formula; symmetry; lab value; theory; net moment [μB/atom]
Heusler Co2MnSi; -; saturation moment per atom 1.268 μB (L2_1 full Heusler, 4 K, neutron diffraction); r2SCAN; 1.2
B20 MnSi; P213; "saturation moment per atom 0.2 μB (B20, spontaneous moment per Mn; helimagnetic in zero field)"; r2SCAN; 1.0